{"compound": "Tl₂Ga₂S₃Te", "space_group": "P3m1, #156", "system": "under an applied pressure of 1 GPa", "method": "r2SCAN+D3(BJ)", "lowest optical phonon at the zone centre (negative if imaginary) [cm⁻¹]": 20.25}
{"compound": "Pd₆Te₃Se", "space_group": "R3, #146", "method": "MS1", "formation energy [eV/atom]": -0.44}
{"compound": "sphalerite zinc telluride", "lab value": "band gap = 2.3 eV (zincblende)", "method": "GLLB-SC", "calculated band gap [eV]": 1.96}
{"compound": "CaTi2O4-type magnesium aluminum oxide", "method": "PBE0-1/3", "calculated band gap [eV]": 8.97}
{"compound": "Hf₂SnS₄TeSe", "space_group": "Cm, #8", "method": "DFT (LDA)", "volume [Å³/atom]": 23.9}
{"compound": "MgWO4", "space_group": "I41/a", "lab value": "MgWO4 (P2/c): refractive index = 1.988 (at 633 nm, least principal value, prism coupler)", "method": "HSE06+BSE", "binding energy of the lowest direct exciton [eV]": 0.814, "refractive index at 589 nm with excitons": 2.217}
{"compound": "CuNi2Co3", "space_group": "P4/mmm", "system": "on the lattice of PtNi2Co3", "method": "DFT-PBEsol", "lowest optical phonon at the zone centre (negative if imaginary) [cm⁻¹]": 104.7}
{"compound": "Pt₃Pd₂Cu", "space_group": "P-3m1, #164", "method": "DFT-PBEsol", "elastic constant C33 [GPa]": 352.9, "elastic constant C44 [GPa]": 48.37, "Drude plasma energy (mean over directions) [eV]": 6.601, "Drude plasma energy (in the basal plane) [eV]": 7.229, "Drude plasma energy (along c) [eV]": 5.119, "resistivity times mean free path, ρλ (mean over directions) [10⁻¹⁶ Ω m²]": 5.300}
{"compound": "Ca₂GdO₃", "space_group": "P-3m1, #164", "method": "MACE-MPA-0 (machine-learned potential)", "remark": "not the ground state", "volume [Å³/atom]": 14.8}
{"compound": "In₄P₃N", "space_group": "Cm, #8", "method": "DFT-r2SCAN", "density [g/cm³]": 5.126, "mean distance to the nearest neighbour [Å]": 2.368, "lattice constant a [Å]": 14.86, "lattice constant b [Å]": 4.018, "lattice constant c [Å]": 6.941, "β of the conventional cell [°]": 117.8}
{"compound": "CuNCO", "space_group": "Cmcm, #63", "method": "rev-vdW-DF2", "formation energy [eV/atom]": 0.28}
{"compound": "CuCdAlTe₃", "space_group": "Cm, #8", "method": "DFT-r2SCAN", "mean distance from the Te site to its 4 nearest neighbours [Å]": 2.691}
{"compound": "LaY3PSbBi2", "space_group": "Pm", "method": "DFT-HSE06", "formation energy [eV/atom]": -1.36}
{"compound": "Ta2Si", "space_group": "I4/mcm", "method": "DFT-PBEsol", "remark": "without LO-TO splitting", "highest zone-center phonon frequency [cm-1]": 438}
{"compound": "Sr₂ScBiO₆", "space_group": "R-3, #148", "system": "in the Ba₂ScBiO₆ lattice", "method": "DFT-PBEsol", "lowest optical phonon at the zone centre (negative if imaginary) [cm⁻¹]": -41.05}
{"compound": "B3N2P", "space_group": "P3m1", "method": "DFT-PBEsol", "volume [Å³/atom]": 7.6}
{"compound": "Na₂AgTlBr₂Cl₄", "space_group": "P1, #1", "method": "DFT-PBEsol", "formation energy [eV/atom]": -1.09}
{"compound": "A15 Ti₃Ir", "system": "+3.6% isotropic strain within the (001) plane", "lab value": "unstrained Ti3Ir (Pm-3n): band gap = 0 eV (a metal, no gap)", "method": "DFT-PBEsol", "calculated band gap [eV]": 0.00}
{"compound": "Hf2W3", "space_group": "R-3m", "system": "on the lattice of Ti2W3", "method": "DFT-HSE06", "lowest optical phonon at the zone centre (negative if imaginary) [cm⁻¹]": 135.2}
{"compound": "SrSnTe₂", "space_group": "R-3m, #166", "method": "GW (G₀W₀@r2SCAN)", "calculated band gap [eV]": 1.79}
{"compound": "Zr₆Cr₃Ir₂Au", "space_group": "Cmmm, #65", "method": "DFT-r2SCAN", "net magnetic moment [μB/atom]": 0.28}
{"compound": "BaGeAs₂O₈", "space_group": "C2/m, #12", "system": "-1% isotropic strain within the (001) plane", "method": "SevenNet-l3i5+D3(BJ) (machine-learned potential)", "lowest optical phonon at the zone centre (negative if imaginary) [cm⁻¹]": 66.17}
{"compound": "SnCl4", "space_group": "I-42m", "method": "vdW-DF-cx", "lowest optical phonon at the zone centre (negative if imaginary) [cm⁻¹]": 60.17}
{"compound": "rock-salt calcia", "system": "(111) plane strained biaxially by +1.6%, remaining dimensions unchanged", "method": "N12", "energy relative to the unstrained cell [meV/atom]": 5.187, "mean in-plane stress, positive in tension [GPa]": 4.255}